Comparing methods with experiment: lattice constant a

alpha-NaBH4 (F-43m)
- calculated, DFT-HSE06: 6.088 Å
- calculated, DFT-PBEsol: 5.998 Å
- measured: 6.148 Å (cubic F-43m, above 190 K)

FeSnF6 (R-3)
- calculated, DFT-r2SCAN: 5.202 Å
- measured: 5.27 Å (powder)

ZnS2C2O6F6 (R-3)
- calculated, r²SCAN+D3(BJ): 4.875 Å
- calculated, HSE06+D3: 4.961 Å
- measured: 4.979 Å (synchrotron X-ray powder diffraction)

NiSn (P63/mmc)
- calculated, DFT-r2SCAN: 3.946 Å
- measured: 4.048 Å (NiAs type)
- measured: 4.05 Å (NiAs type)
- measured: 4.089 Å (NiAs type)